Relaxed structures from a DFT study of Ag on As's site in As2Se3 (P21/c)

They can include metastable forms and reference structures, such as a clean host or a free molecule. Learned potentials proposed many of the starting structures, and made any amorphous part.

A periodic cell (1 Ag, 23 As and 36 Se atoms, charge +2), relaxed in r2SCAN+rVV10 with forces of up to 0.14 eV/Å left:
60
Lattice="0 9.9959 0 0.1042 0 12.0943 12.9675 0 0.0064" pbc="T T T"
As 8.104 6.72 0.13
As 3.81 6.903 0.122
As 12.579 6.78 0.186
Se 8.81 8.761 1.146
Se 0.137 8.893 1.151
Se 4.478 8.936 1.183
Se 10.618 1.955 1.378
Se 6.283 2.216 1.475
Se 2.018 2.168 1.582
Se 11.021 5.895 1.83
Se 6.537 5.965 1.847
Se 2.308 6.035 1.869
As 10.384 8.002 2.816
As 6.023 8.102 2.848
As 1.711 8.149 2.855
As 0.28 2.945 3.099
As 9.115 3.037 3.063
As 4.975 3.253 3.243
Se 12.765 0.821 4.084
Se 4.327 1.089 4.146
Se 8.65 0.917 4.151
Se 8.959 6.994 4.529
Se 4.561 7.1 4.538
Se 0.327 7.091 4.577
Se 10.687 3.842 4.737
Se 6.64 3.9 4.866
Se 1.698 3.688 5.137
As 11.422 1.825 5.821
As 7.167 1.801 5.886
As 2.918 1.662 5.982
As 10.382 8.155 6.12
As 5.971 8.301 6.141
As 1.691 8.346 6.185
Se 0.205 3.224 6.926
Se 11.044 6.142 7.22
Se 6.563 6.237 7.199
Se 2.411 6.309 7.206
Se 4.218 3.07 7.483
Se 8.546 2.947 7.58
Se 8.739 9.042 7.744
Se 0.154 9.123 7.941
Se 4.522 9.225 7.887
As 8.169 6.943 8.845
As 12.647 6.931 8.856
As 3.929 7.12 8.913
As 6.966 2.034 9.209
As 2.795 2.132 9.259
Ag 10.475 0.077 9.423
Se 11.383 2.584 9.795
Se 6.513 4.193 10.198
Se 2.287 4.295 10.223
Se 11.141 7.76 10.604
Se 6.841 7.974 10.604
Se 2.495 8.13 10.62
Se 8.324 1.138 11.015
Se 4.312 1.335 10.966
Se 13.047 1.479 11.032
As 9.636 3.061 11.609
As 4.999 3.426 11.937
As 0.869 3.495 12.016

A periodic cell (1 Ag, 23 As and 36 Se atoms, charge +2), relaxed in r2SCAN+rVV10 with forces of up to 0.15 eV/Å left:
60
Lattice="0 9.9959 0 0.1042 0 12.0943 12.9675 0 0.0064" pbc="T T T"
As 3.744 6.834 0.077
As 8.032 6.798 0.098
As 12.434 6.837 0.143
Se 0.057 8.837 1.248
Se 8.722 8.815 1.169
Se 4.373 8.863 1.166
Se 10.588 1.961 1.433
Se 6.306 2.192 1.438
Se 2.098 1.679 1.789
Se 2.197 5.904 1.764
Se 10.882 5.904 1.772
Se 6.501 5.955 1.81
As 1.677 7.988 2.849
As 10.278 7.995 2.835
As 5.955 8.076 2.823
As 0.283 2.715 3.094
As 9.118 3.051 3.105
As 4.991 3.209 3.211
Se 4.386 1.037 4.139
Se 12.647 0.699 4.214
Se 8.636 0.947 4.198
Se 8.873 6.979 4.548
Se 4.545 7.067 4.543
Se 0.273 6.983 4.57
Se 10.741 3.849 4.732
Se 6.592 3.928 4.856
Se 1.706 3.577 5.07
As 7.148 1.846 5.916
As 11.369 1.842 5.904
As 2.935 1.577 5.97
As 10.294 8.196 6.133
As 1.638 8.314 6.109
As 5.961 8.287 6.14
Se 0.239 3.197 6.905
Se 6.544 6.243 7.223
Se 10.992 6.181 7.24
Se 2.293 6.305 7.2
Se 4.204 2.986 7.477
Se 8.564 3.049 7.521
Se 8.792 9.092 7.827
Se 4.459 9.213 7.847
Se 0.11 9.185 7.855
As 12.581 7.038 8.831
As 8.135 7.018 8.866
As 3.858 7.112 8.873
As 7.108 2.075 9.209
As 2.791 2.075 9.272
Se 11.576 3.156 10.037
Se 2.245 4.332 9.997
Se 6.583 4.209 10.217
Ag 11.627 0.528 10.257
Se 11.09 8.016 10.576
Se 2.443 8.113 10.601
Se 6.777 8.068 10.594
Se 8.655 1.221 10.87
Se 4.405 1.336 10.91
As 0.439 3.852 11.514
As 9.669 3.214 11.71
Se 0.851 1.532 11.928
As 5.03 3.412 11.911

A periodic cell (1 Ag, 23 As and 36 Se atoms, charge +2), relaxed in r2SCAN+rVV10 with forces of up to 0.14 eV/Å left:
60
Lattice="0 9.9959 0 0.1042 0 12.0943 12.9675 0 0.0064" pbc="T T T"
As 3.746 6.828 0.116
As 8.052 6.803 0.124
As 12.47 6.781 0.199
Se 8.75 8.823 1.181
Se 4.364 8.879 1.174
Se 0.065 8.812 1.265
Se 10.592 1.987 1.413
Se 6.296 2.244 1.444
Se 2.056 1.712 1.704
Se 2.213 5.903 1.818
Se 10.892 5.904 1.832
Se 6.509 5.988 1.839
As 5.961 8.116 2.83
As 1.682 7.999 2.881
As 10.308 8.021 2.851
As 0.272 2.736 3.067
As 9.131 3.076 3.091
As 4.979 3.243 3.227
Se 4.399 1.055 4.12
Se 12.656 0.719 4.202
Se 8.648 0.978 4.195
Se 0.274 6.986 4.602
Se 8.887 7.041 4.577
Se 4.57 7.122 4.578
Se 10.751 3.874 4.726
Se 6.584 3.959 4.875
Se 1.735 3.591 5.034
As 2.934 1.579 5.943
As 7.157 1.872 5.912
As 11.397 1.875 5.897
As 10.363 8.198 6.142
As 1.625 8.316 6.151
As 5.961 8.361 6.168
Se 0.267 3.236 6.875
Se 2.337 6.306 7.203
Se 6.637 6.33 7.231
Se 10.964 6.172 7.263
Se 4.198 2.978 7.465
Se 8.553 3.071 7.546
Se 8.864 9.179 7.841
Se 0.117 9.125 7.947
Se 4.452 9.219 7.893
As 12.567 6.959 8.889
As 3.874 7.098 8.899
As 8.197 7.09 8.905
As 7.046 2.127 9.209
As 2.785 2.049 9.257
Ag 10.853 0.369 9.594
Se 11.489 3.03 9.947
Se 2.201 4.291 9.98
Se 6.519 4.264 10.204
Se 11.104 7.899 10.632
Se 2.441 8.077 10.624
Se 6.8 8.1 10.624
Se 8.538 1.291 10.944
Se 4.396 1.35 10.918
As 0.356 3.757 11.421
As 9.698 3.26 11.677
Se 0.794 1.463 11.889
As 4.999 3.439 11.917

A periodic cell (1 Ag, 23 As and 36 Se atoms, charge -1, atomic moments summing to 0.7 μB), relaxed in r2SCAN+rVV10 with forces of up to 0.12 eV/Å left:
60
Lattice="0 9.9959 0 0.1042 0 12.0943 12.9675 0 0.0064" pbc="T T T"
As 3.682 6.69 0.148
As 12.25 6.733 0.111
As 8.065 6.796 0.142
Se 4.317 8.751 1.191
Se 12.943 8.824 1.201
Se 8.649 8.869 1.185
Se 2.056 1.941 1.444
Se 6.357 1.962 1.42
Se 10.694 2.002 1.529
Se 2.122 5.875 1.829
Se 6.545 5.902 1.84
Se 10.75 5.973 1.877
As 1.525 7.998 2.836
As 5.899 7.989 2.852
As 10.236 8.108 2.865
As 0.676 2.939 3.151
As 4.918 2.95 3.162
As 9.268 2.993 3.22
Se 0.065 0.835 4.15
Se 4.384 0.846 4.209
Se 8.621 0.882 4.21
Se 0.165 6.941 4.576
Se 4.524 6.948 4.582
Se 8.847 7.012 4.575
Se 2.279 3.756 4.796
Se 6.46 3.793 4.839
Se 10.825 3.735 4.895
As 2.824 1.715 5.912
As 7.109 1.748 5.9
As 11.556 1.684 5.937
As 1.575 8.152 6.177
As 5.927 8.162 6.189
As 10.26 8.195 6.184
Se 2.201 6.107 7.255
Se 6.623 6.139 7.263
Se 10.857 6.148 7.273
Se 12.948 2.871 7.432
Se 4.227 2.92 7.519
Se 8.565 2.972 7.478
Se 0.078 9.04 7.883
Se 4.396 8.985 7.896
Se 8.719 9.075 7.874
As 3.788 6.874 8.908
As 8.168 6.974 8.938
As 12.401 6.962 8.945
As 2.787 1.904 9.239
Ag 11.258 2.041 9.168
As 7.279 1.953 9.263
Se 2.234 4.026 10.227
Se 6.635 4.03 10.272
Se 11.053 4.417 10.627
Se 2.412 7.926 10.626
Se 6.741 7.998 10.635
Se 11.042 8.086 10.628
Se 9.164 1.33 10.702
Se 0.102 1.085 10.854
Se 4.418 1.138 10.873
As 0.648 3.12 11.896
As 5.043 3.177 11.935
As 9.486 3.37 12.027

A periodic cell (1 Ag, 23 As and 36 Se atoms, charge +1, atomic moments summing to 0.7 μB), relaxed in r2SCAN+rVV10 with forces of up to 0.10 eV/Å left:
60
Lattice="0 9.9959 0 0.1042 0 12.0943 12.9675 0 0.0064" pbc="T T T"
As 9.153 3.511 0.042
As 3.706 6.745 0.206
As 7.931 6.788 0.202
As 12.528 6.485 0.463
Se 12.924 8.76 1.108
Se 4.332 8.841 1.182
Se 8.693 8.825 1.188
Se 1.889 1.976 1.438
Se 6.279 2.03 1.419
Se 10.567 2.163 1.51
Se 6.447 5.967 1.935
Se 2.208 5.984 1.991
Se 10.841 5.887 2.113
As 5.867 8.098 2.901
As 10.25 8.101 2.908
As 1.575 8.166 2.852
As 0.527 3.011 3.176
As 4.838 3.015 3.165
As 9.138 3.058 3.279
Se 12.901 0.879 4.122
Se 4.288 0.906 4.193
Se 8.523 0.912 4.193
Se 0.207 7.121 4.602
Se 4.451 7.094 4.623
Se 8.852 7.095 4.657
Se 2.152 3.783 4.81
Se 6.361 3.834 4.853
Se 10.712 3.739 4.957
As 2.746 1.743 5.908
As 11.442 1.675 5.932
As 7.013 1.772 5.891
As 1.578 8.331 6.239
As 5.877 8.281 6.232
As 10.323 8.253 6.249
Se 11.006 6.126 7.178
Se 2.185 6.204 7.235
Se 6.575 6.225 7.239
Se 12.865 2.879 7.426
Se 4.142 2.96 7.514
Se 8.46 3.021 7.466
Se 4.368 9.047 7.981
Se 8.797 9.098 7.966
Se 13.029 9.021 8.063
As 12.744 6.715 8.744
As 8.098 7.007 8.937
As 3.787 6.914 8.953
Ag 11.147 2.13 9.138
As 2.703 1.949 9.23
As 7.168 2.047 9.258
Se 2.144 4.067 10.23
Se 6.493 4.112 10.263
Se 10.667 4.583 10.384
Se 9.129 1.553 10.704
Se 10.978 6.997 10.749
Se 2.368 7.909 10.672
Se 6.697 8.037 10.662
Se 12.91 1.161 10.829
Se 4.307 1.194 10.888
As 0.579 3.15 11.905
As 4.936 3.234 11.947

The host's own cell (As2Se3), relaxed in HSE06 with the lattice held:
{"group": "P2_1/c", "cell": {"a": 4.322, "b": 9.996, "c": 12.807, "beta": 109.2}, "sites": [["As", "4e", 0.1092, 0.6763, 0.9883], ["As", "4e", 0.3786, 0.6963, 0.2646], ["Se", "4e", 0.1245, 0.1198, 0.0981], ["Se", "4e", 0.3229, 0.594, 0.8474], ["Se", "4e", 0.4415, 0.204, 0.8784]]}

A periodic cell (1 Ag, 23 As and 36 Se atoms, charge +1, net moment 1 μB), relaxed in HSE06 with forces of up to 0.12 eV/Å left:
60
Lattice="0 9.9959 0 0.1042 0 12.0943 12.9675 0 0.0064" pbc="T T T"
As 0.657 3.394 0.041
As 3.811 6.826 0.146
As 8.146 6.743 0.151
As 12.609 6.785 0.186
Se 0.145 8.909 1.121
Se 8.824 8.777 1.18
Se 4.509 8.857 1.178
Se 10.588 2.049 1.495
Se 6.234 2.095 1.539
Se 1.958 2.091 1.565
Se 6.604 5.952 1.841
Se 11.068 5.962 1.852
Se 2.268 6.097 1.868
As 6.04 8.053 2.85
As 10.421 8.051 2.825
As 1.71 8.216 2.829
As 9.162 3.017 3.23
As 0.461 2.997 3.254
As 4.864 3.095 3.268
Se 8.596 0.92 4.242
Se 12.833 0.88 4.227
Se 4.264 0.991 4.252
Se 9.056 7.003 4.538
Se 0.366 7.122 4.546
Se 4.615 7.059 4.547
Se 6.475 3.815 4.901
Se 10.71 3.77 4.911
Se 1.949 3.764 4.983
As 11.34 1.712 5.939
As 7.076 1.767 5.94
As 2.728 1.728 5.961
As 10.451 8.154 6.144
As 6.006 8.225 6.168
As 1.753 8.263 6.191
Se 11.077 6.137 7.225
Se 2.412 6.211 7.207
Se 6.668 6.191 7.223
Se 12.865 2.935 7.442
Se 4.095 2.935 7.584
Se 8.455 2.939 7.576
Se 8.82 9.002 7.768
Se 0.209 9.038 7.905
Se 4.536 9.076 7.892
As 8.24 6.929 8.877
As 12.666 6.904 8.865
As 3.944 6.983 8.9
As 7.003 2.01 9.267
As 2.748 2.014 9.368
Ag 10.436 0.157 9.51
Se 12.137 2.121 9.545
Se 10.875 4.015 10.252
Se 6.473 4.112 10.279
Se 2.231 4.127 10.4
Se 11.198 7.778 10.597
Se 2.549 8.009 10.605
Se 6.897 7.956 10.613
Se 4.334 1.241 10.991
Se 8.504 1.217 11.015
As 9.355 3.24 11.96
As 4.971 3.296 12.008

A periodic cell (1 Ag, 23 As and 36 Se atoms, charge -1, net moment 1 μB), relaxed in HSE06:
60
Lattice="0 9.9959 0 0.1042 0 12.0943 12.9675 0 0.0064" pbc="T T T"
As 12.265 6.754 0.114
As 3.708 6.737 0.16
As 8.094 6.821 0.155
Se 4.354 8.781 1.192
Se 12.975 8.813 1.187
Se 8.687 8.888 1.179
Se 1.986 1.993 1.437
Se 6.286 2.022 1.451
Se 10.652 2.057 1.537
Se 2.154 5.935 1.829
Se 6.564 5.969 1.842
Se 10.764 6.001 1.857
As 1.563 8.044 2.83
As 5.934 8.049 2.848
As 10.256 8.122 2.847
As 0.626 2.984 3.147
As 4.863 2.986 3.184
As 9.242 3.018 3.236
Se 0.044 0.885 4.138
Se 4.346 0.891 4.223
Se 8.574 0.926 4.208
Se 0.207 7.015 4.569
Se 4.581 7.024 4.583
Se 8.89 7.077 4.573
Se 2.214 3.765 4.8
Se 6.419 3.803 4.836
Se 10.781 3.741 4.923
As 2.781 1.743 5.9
As 11.523 1.686 5.909
As 7.072 1.775 5.895
As 1.606 8.183 6.184
As 5.96 8.208 6.202
As 10.286 8.227 6.197
Se 2.238 6.144 7.242
Se 6.648 6.185 7.256
Se 10.885 6.186 7.264
Se 12.907 2.823 7.439
Se 4.162 2.919 7.52
Se 8.509 2.972 7.477
Se 0.105 9.033 7.881
Se 4.422 9.007 7.893
Se 8.756 9.083 7.884
As 3.812 6.909 8.891
As 8.195 6.991 8.924
As 12.428 6.969 8.934
Ag 11.225 2.072 9.19
As 2.749 1.94 9.252
As 7.241 1.979 9.269
Se 2.192 4.044 10.237
Se 6.59 4.04 10.288
Se 2.452 7.923 10.619
Se 6.787 7.984 10.632
Se 11.087 8.08 10.618
Se 9.11 1.376 10.705
Se 11.014 4.445 10.653
Se 13.036 1.138 10.865
Se 4.361 1.173 10.884
As 0.603 3.173 11.897
As 5.001 3.199 11.936
As 9.453 3.392 12.031

The host's own cell (As2Se3), relaxed in DD-RSH-CAM with the lattice held:
{"group": "P2_1/c", "cell": {"a": 4.322, "b": 9.996, "c": 12.807, "beta": 109.2}, "sites": [["As", "4e", 0.1094, 0.6764, 0.9883], ["As", "4e", 0.3789, 0.6964, 0.2646], ["Se", "4e", 0.1244, 0.1199, 0.0982], ["Se", "4e", 0.323, 0.594, 0.8474], ["Se", "4e", 0.4417, 0.2038, 0.8785]]}

A periodic cell (1 Ag, 23 As and 36 Se atoms, charge +2), relaxed in DD-RSH-CAM:
60
Lattice="0 9.9959 0 0.1042 0 12.0943 12.9675 0 0.0064" pbc="T T T"
As 12.554 6.725 0.243
As 3.816 6.803 0.171
As 8.114 6.752 0.188
Se 0.13 8.845 1.143
Se 4.455 8.844 1.207
Se 8.813 8.773 1.224
Se 1.638 2.01 1.294
Se 6.277 2.125 1.507
Se 10.564 2.075 1.46
Se 10.982 5.908 1.892
Se 2.282 5.994 1.885
Se 6.573 5.963 1.883
As 1.696 8.108 2.847
As 10.388 8.012 2.875
As 6.02 8.075 2.871
As 0.102 2.89 2.961
As 9.115 3.015 3.248
As 4.959 3.127 3.256
Se 12.65 0.81 4.023
Se 4.338 0.981 4.133
Se 8.665 0.899 4.278
Se 9.001 7.047 4.617
Se 0.339 7.065 4.584
Se 4.628 7.092 4.6
Se 10.714 3.818 4.841
Se 6.547 3.811 4.92
Se 1.744 3.595 4.96
As 2.841 1.583 5.892
As 11.503 1.812 5.874
As 7.123 1.738 5.955
As 1.72 8.246 6.21
As 10.428 8.197 6.211
As 6.013 8.277 6.211
Se 0.345 3.204 6.821
Se 2.419 6.21 7.216
Se 11.063 6.155 7.243
Se 6.689 6.245 7.251
Se 4.151 2.869 7.487
Se 8.504 2.901 7.59
Se 4.505 9.095 7.926
Se 8.9 9.059 7.915
Se 0.208 9.025 7.964
As 12.67 6.868 8.88
As 3.935 6.992 8.924
As 8.244 6.965 8.927
As 2.792 2.024 9.312
As 7.037 1.985 9.27
Ag 10.691 0.167 9.961
Se 12.322 2.3 10.117
Se 6.47 4.105 10.235
Se 10.792 4.044 10.281
Se 2.346 4.181 10.283
Se 11.172 7.671 10.633
Se 2.524 7.978 10.64
Se 6.883 7.984 10.654
Se 4.33 1.245 10.98
Se 8.517 1.265 11.062
As 0.65 3.515 11.84
As 4.985 3.312 11.982
As 9.254 3.334 12.013

A periodic cell (1 Ag, 23 As and 36 Se atoms, charge +1, net moment 1 μB), relaxed in DD-RSH-CAM with forces of up to 0.11 eV/Å left:
60
Lattice="0 9.9959 0 0.1042 0 12.0943 12.9675 0 0.0064" pbc="T T T"
As 0.66 3.398 0.042
As 3.811 6.829 0.147
As 8.146 6.745 0.151
As 12.614 6.778 0.191
Se 0.145 8.906 1.123
Se 8.823 8.777 1.181
Se 4.508 8.859 1.179
Se 10.585 2.049 1.495
Se 6.231 2.093 1.539
Se 1.957 2.089 1.565
Se 6.604 5.954 1.841
Se 11.069 5.96 1.855
Se 2.272 6.098 1.87
As 10.42 8.049 2.825
As 1.71 8.216 2.83
As 6.038 8.053 2.851
As 9.161 3.017 3.23
As 0.462 2.996 3.253
As 4.865 3.096 3.267
Se 8.595 0.922 4.243
Se 12.832 0.881 4.225
Se 4.263 0.993 4.252
Se 9.056 6.998 4.535
Se 0.368 7.12 4.547
Se 4.613 7.056 4.545
Se 6.475 3.815 4.899
Se 10.71 3.771 4.909
Se 1.949 3.765 4.98
As 11.342 1.716 5.939
As 7.075 1.768 5.94
As 2.728 1.731 5.961
As 10.447 8.149 6.144
As 6.004 8.219 6.167
As 1.751 8.258 6.193
Se 11.077 6.133 7.225
Se 2.412 6.208 7.209
Se 6.66 6.184 7.224
Se 12.869 2.946 7.436
Se 4.095 2.937 7.584
Se 8.454 2.939 7.577
Se 8.808 8.993 7.756
Se 0.212 9.033 7.91
Se 4.536 9.074 7.891
As 8.234 6.926 8.872
As 12.666 6.898 8.866
As 3.942 6.982 8.901
As 7.001 2.012 9.269
As 2.751 2.015 9.368
Ag 10.446 0.16 9.506
Se 12.156 2.155 9.542
Se 10.874 4.023 10.254
Se 6.469 4.114 10.279
Se 2.236 4.128 10.403
Se 11.204 7.761 10.604
Se 2.549 8.011 10.606
Se 6.899 7.957 10.611
Se 4.335 1.241 10.99
Se 8.493 1.222 11.022
As 9.354 3.241 11.96
As 4.97 3.296 12.008

A periodic cell (1 Ag, 23 As and 36 Se atoms), relaxed in DD-RSH-CAM:
60
Lattice="0 9.9959 0 0.1042 0 12.0943 12.9675 0 0.0064" pbc="T T T"
As 0.855 3.616 0.083
As 3.844 6.824 0.139
As 12.479 6.784 0.145
As 8.162 6.743 0.166
Se 0.095 8.882 1.107
Se 8.807 8.794 1.182
Se 4.529 8.857 1.168
Se 2.07 2.063 1.45
Se 6.229 2.056 1.52
Se 10.454 2.026 1.579
Se 6.616 5.949 1.857
Se 10.986 5.953 1.862
Se 2.334 6.065 1.867
As 1.666 8.18 2.798
As 10.373 8.042 2.852
As 6.051 8.055 2.851
As 0.598 3.003 3.159
As 4.775 3.053 3.216
As 9.047 3.037 3.274
Se 0.053 0.862 4.008
Se 8.383 0.92 4.184
Se 4.211 0.95 4.22
Se 0.353 7.102 4.538
Se 9.008 6.98 4.557
Se 4.638 7.078 4.567
Se 10.721 3.671 4.858
Se 2.079 3.812 4.868
Se 6.304 3.811 4.908
As 11.409 1.559 5.734
As 6.912 1.738 5.897
As 2.636 1.755 5.91
As 10.428 8.092 6.187
As 6.038 8.234 6.189
As 1.695 8.261 6.212
Se 11.061 6.05 7.239
Se 2.383 6.208 7.206
Se 6.686 6.188 7.228
Se 12.66 2.434 7.483
Se 4.053 2.912 7.545
Se 8.35 2.927 7.493
Se 8.879 8.978 7.844
Se 0.148 8.99 7.931
Se 4.538 9.072 7.894
Ag 10.528 1.487 8.722
As 8.259 6.907 8.899
As 12.608 6.856 8.902
As 3.93 6.975 8.881
As 2.703 2.035 9.341
As 7.012 1.964 9.268
Se 6.495 4.064 10.262
Se 2.361 4.205 10.303
Se 11.084 3.885 10.606
Se 6.899 7.923 10.62
Se 11.19 7.888 10.592
Se 2.556 7.993 10.605
Se 8.717 1.19 10.829
Se 4.326 1.231 10.936
Se 12.532 2.091 10.998
As 4.98 3.262 11.988
As 9.253 3.195 12.053

A periodic cell (1 Ag, 23 As and 36 Se atoms, charge -1, net moment 1 μB), relaxed in DD-RSH-CAM:
60
Lattice="0 9.9959 0 0.1042 0 12.0943 12.9675 0 0.0064" pbc="T T T"
As 12.276 6.754 0.105
As 3.722 6.739 0.155
As 8.093 6.819 0.15
Se 4.348 8.789 1.191
Se 12.96 8.822 1.181
Se 8.692 8.875 1.187
Se 1.997 1.997 1.436
Se 6.281 2.022 1.448
Se 10.65 2.055 1.533
Se 2.168 5.941 1.826
Se 6.571 5.971 1.845
Se 10.764 6.021 1.847
As 1.551 8.041 2.821
As 5.929 8.049 2.845
As 10.26 8.128 2.862
As 0.634 2.984 3.146
As 4.867 2.99 3.18
As 9.24 3.019 3.229
Se 0.037 0.889 4.127
Se 4.335 0.905 4.224
Se 8.581 0.932 4.214
Se 0.211 7.014 4.568
Se 4.583 7.024 4.582
Se 8.887 7.075 4.579
Se 2.213 3.765 4.805
Se 6.417 3.807 4.837
Se 10.791 3.723 4.913
As 2.767 1.738 5.908
As 11.532 1.678 5.908
As 7.066 1.778 5.894
As 1.6 8.179 6.192
As 5.959 8.204 6.206
As 10.291 8.225 6.198
Se 2.24 6.144 7.25
Se 6.652 6.184 7.257
Se 10.882 6.177 7.26
Se 12.923 2.819 7.427
Se 4.159 2.92 7.519
Se 8.498 2.973 7.474
Se 0.107 9.039 7.892
Se 4.418 9.004 7.894
Se 8.756 9.079 7.88
As 3.819 6.905 8.895
As 8.198 6.99 8.925
As 12.421 6.969 8.929
As 2.746 1.935 9.248
Ag 11.213 2.061 9.19
As 7.238 1.979 9.271
Se 2.198 4.044 10.23
Se 6.579 4.038 10.284
Se 2.456 7.924 10.619
Se 6.787 7.983 10.628
Se 11.092 8.087 10.619
Se 9.076 1.368 10.73
Se 11.014 4.441 10.665
Se 13.059 1.135 10.876
Se 4.362 1.182 10.879
As 0.623 3.174 11.896
As 4.998 3.205 11.936
As 9.441 3.391 12.034

A periodic cell (1 Ag, 23 As and 36 Se atoms, charge +2), relaxed in HSE06:
60
Lattice="0 9.9959 0 0.1042 0 12.0943 12.9675 0 0.0064" pbc="T T T"
As 12.551 6.726 0.241
As 3.815 6.799 0.171
As 8.115 6.751 0.19
Se 0.131 8.845 1.141
Se 4.454 8.84 1.206
Se 8.813 8.773 1.224
Se 1.63 2.007 1.296
Se 6.274 2.128 1.508
Se 10.565 2.075 1.462
Se 10.982 5.914 1.892
Se 2.276 5.996 1.883
Se 6.574 5.966 1.884
As 1.696 8.11 2.845
As 10.389 8.018 2.876
As 6.022 8.078 2.87
As 0.097 2.891 2.96
As 9.114 3.017 3.246
As 4.959 3.132 3.258
Se 12.651 0.811 4.018
Se 4.339 0.985 4.133
Se 8.666 0.901 4.275
Se 0.34 7.07 4.584
Se 4.633 7.099 4.602
Se 9.004 7.055 4.62
Se 10.714 3.818 4.838
Se 6.548 3.811 4.921
Se 1.744 3.592 4.959
As 2.843 1.583 5.892
As 11.501 1.81 5.869
As 7.123 1.737 5.953
As 10.436 8.203 6.212
As 1.72 8.253 6.21
As 6.016 8.285 6.213
Se 0.341 3.199 6.817
Se 2.416 6.215 7.215
Se 11.065 6.159 7.241
Se 6.699 6.255 7.25
Se 4.149 2.866 7.49
Se 8.502 2.899 7.588
Se 4.505 9.094 7.927
Se 8.919 9.065 7.927
Se 0.204 9.03 7.961
As 12.67 6.874 8.878
As 3.935 6.989 8.921
As 8.253 6.968 8.93
As 2.79 2.013 9.313
As 7.042 1.978 9.269
Ag 10.689 0.163 9.991
Se 12.302 2.277 10.113
Se 6.477 4.097 10.236
Se 10.794 4.043 10.285
Se 2.328 4.167 10.278
Se 11.169 7.68 10.629
Se 2.528 7.974 10.639
Se 6.887 7.981 10.655
Se 4.331 1.244 10.981
Se 8.529 1.262 11.06
As 0.634 3.499 11.836
As 4.986 3.311 11.98
As 9.256 3.333 12.013

A periodic cell (1 Ag, 23 As and 36 Se atoms, charge +1, atomic moments summing to 0.5 μB), relaxed in HSE06 with forces of up to 0.14 eV/Å left:
60
Lattice="0 9.9959 0 0.1042 0 12.0943 12.9675 0 0.0064" pbc="T T T"
As 0.657 3.393 0.041
As 3.812 6.825 0.146
As 8.147 6.743 0.152
As 12.61 6.785 0.186
Se 0.145 8.908 1.123
Se 8.825 8.776 1.18
Se 4.508 8.855 1.178
Se 6.23 2.096 1.539
Se 10.583 2.051 1.496
Se 1.956 2.093 1.567
Se 6.604 5.956 1.841
Se 11.069 5.967 1.852
Se 2.268 6.1 1.867
As 6.04 8.055 2.85
As 10.422 8.054 2.825
As 1.71 8.218 2.829
As 9.161 3.021 3.23
As 0.462 3 3.255
As 4.865 3.099 3.268
Se 8.595 0.925 4.243
Se 12.833 0.884 4.225
Se 4.264 0.996 4.252
Se 9.06 7.005 4.538
Se 0.37 7.125 4.547
Se 4.618 7.06 4.547
Se 6.475 3.814 4.901
Se 10.71 3.769 4.91
Se 1.95 3.764 4.983
As 11.338 1.712 5.936
As 7.074 1.767 5.94
As 2.727 1.729 5.961
As 10.452 8.156 6.145
As 6.007 8.225 6.17
As 1.753 8.264 6.192
Se 11.077 6.138 7.222
Se 2.412 6.211 7.206
Se 6.669 6.191 7.224
Se 12.86 2.933 7.441
Se 4.091 2.933 7.586
Se 8.451 2.938 7.576
Se 8.821 8.999 7.769
Se 0.209 9.035 7.904
Se 4.535 9.074 7.891
As 8.241 6.926 8.876
As 12.666 6.902 8.863
As 3.944 6.98 8.898
As 7.003 2.006 9.267
As 2.747 2.01 9.37
Ag 10.435 0.155 9.511
Se 12.135 2.12 9.543
Se 10.875 4.012 10.255
Se 6.474 4.106 10.28
Se 2.232 4.123 10.402
Se 11.201 7.777 10.595
Se 2.552 8.007 10.604
Se 6.901 7.954 10.612
Se 4.334 1.24 10.992
Se 8.505 1.217 11.015
As 9.354 3.24 11.959
As 4.969 3.296 12.007

A periodic cell (1 Ag, 23 As and 36 Se atoms), relaxed in HSE06:
60
Lattice="0 9.9959 0 0.1042 0 12.0943 12.9675 0 0.0064" pbc="T T T"
As 0.851 3.616 0.085
As 3.843 6.821 0.14
As 12.479 6.781 0.143
As 8.163 6.742 0.166
Se 0.095 8.878 1.108
Se 8.808 8.794 1.179
Se 4.53 8.855 1.167
Se 2.07 2.068 1.456
Se 6.225 2.059 1.52
Se 10.453 2.024 1.581
Se 6.616 5.952 1.857
Se 10.984 5.955 1.861
Se 2.332 6.068 1.867
As 1.668 8.183 2.798
As 10.375 8.046 2.852
As 6.053 8.058 2.85
As 0.595 3.003 3.162
As 4.773 3.054 3.218
As 9.045 3.04 3.274
Se 0.054 0.859 4.007
Se 8.381 0.922 4.183
Se 4.21 0.951 4.221
Se 0.355 7.107 4.537
Se 9.011 6.986 4.559
Se 4.642 7.082 4.566
Se 10.717 3.664 4.862
Se 2.076 3.81 4.874
Se 6.303 3.809 4.91
As 11.397 1.545 5.729
As 6.911 1.735 5.897
As 2.637 1.751 5.911
As 10.432 8.1 6.187
As 6.039 8.237 6.189
As 1.696 8.265 6.211
Se 11.059 6.055 7.238
Se 2.384 6.21 7.205
Se 6.689 6.192 7.228
Se 12.637 2.415 7.49
Se 4.052 2.908 7.548
Se 8.351 2.918 7.494
Se 8.887 8.982 7.848
Se 0.148 8.988 7.93
Se 4.537 9.07 7.892
Ag 10.525 1.507 8.717
As 8.263 6.909 8.898
As 12.609 6.854 8.901
As 3.932 6.973 8.88
As 2.701 2.032 9.344
As 7.012 1.957 9.269
Se 6.498 4.058 10.263
Se 2.356 4.202 10.304
Se 11.086 3.895 10.609
Se 6.9 7.92 10.62
Se 11.192 7.888 10.591
Se 2.559 7.99 10.605
Se 8.744 1.194 10.807
Se 4.324 1.229 10.938
Se 12.529 2.091 10.995
As 4.976 3.262 11.986
As 9.26 3.196 12.051
